DFT results

We ran r2SCAN meta-GGA on SrZnBiF (No. 129) (+1.5% biaxial strain in the (001) plane) and found that its volume per atom is 23.0 Å³/atom. We ran MGGAC on Ir8Ge (I4/mmm) (+3% biaxial strain in the (110) plane, other dimensions held) and found that its average DOS within approximately ±0.2 eV of the Fermi level is 1.156 states/eV per atom. We ran DFT (PBEsol) on vanadium (No. 194) and found that its average DOS within approximately ±0.2 eV of the Fermi level is 1.590 states/eV per atom and its mean carrier speed at the Fermi energy is 2.544 10⁵ m/s. When Sr2RhAl (No. 160) is calculated with DFT-LDA, the average DOS within approximately ±0.2 eV of the Fermi level is 0.693 states/eV per atom, the mean carrier speed at the Fermi energy is 3.824 10⁵ m/s, the Voigt–Reuss–Hill shear modulus is 5.61 GPa, the Young's modulus E in the Hill approximation is 15.94 GPa, the c11 is 64.84 GPa and the c12 is 48.63 GPa. We ran OFR2 on lutetium monotelluride (No. 187) and found that its volume per atom is 26.8 Å³/atom. Experimentally, LuTe (Fm-3m) has a volume of 26.48 Å³/atom (diffraction). We ran r2SCAN meta-GGA on BaCoC2O6 (No. 166) (spins alternating (10-10) planes) and found that its max. atomic spin moment ms is 2.656 μ_B and its ΔE vs. the FM-initialized calculation is -380.1 meV per Co atom. We ran DFT (PBEsol) on PtB2SiO6 (No. 148) and found that its average DOS within approximately ±0.2 eV of the Fermi level is 0.950 states/eV per atom. We ran AM05 on CoPdCu4Zn6 (No. 139) and found that its average DOS within approximately ±0.4 eV of the Fermi level is 0.379 states/eV per atom.